{"compound": "VTiTa₄N₆", "space_group": "P6̄", "method": "hybrid DFT (HSE06)", "heat of formation [eV/atom]": -1.33}
{"compound": "Sr2CaAg", "space_group": "P4mm", "method": "SevenNet-0 (machine-learned potential)", "elastic constant C44 [GPa]": 7.89, "Poisson's ratio νH in the Hill approximation": 0.314, "longitudinal wave velocity of the polycrystalline aggregate [km s⁻¹]": 3.019, "aggregate shear-wave velocity VS [km s⁻¹]": 1.574, "Debye temperature from elastic constants [K]": 154.5}
{"compound": "CaLaMg4", "space_group": "Immm", "method": "PET-OMat-S (machine-learned potential)", "lowest zone-center optical phonon frequency (negative if imaginary) [1/cm]": 50.73}
{"compound": "Pb₃TeO₄I₂", "space_group": "Amm2", "method": "r2SCAN+rVV10", "remark": "doubtful", "hole effective mass (harmonic mean over directions) [m_e]": 1.154}
{"compound": "Al₅NiHf", "space_group": "P4/mmm", "method": "DFT (r2SCAN)", "volume per atom [Å³/atom]": 15.9}
{"compound": "phosphorus", "space_group": "Amm2", "experiment": "P (Cmce): volume = 19.03 Å³/atom (293 K, diffraction)", "method": "DFT (LDA)", "volume per atom [Å³/atom]": 18.9}
{"compound": "CdGaAsS", "space_group": "R3m", "system": "-2% biaxial strain in the (0001) plane", "method": "DFT (LDA)", "volume per atom [Å³/atom]": 22.3}
{"compound": "SrAl2Si2O8", "space_group": "P-3", "method": "DFT (r2SCAN)", "remark": "without LO-TO splitting", "highest Γ-point phonon frequency [1/cm]": 1180}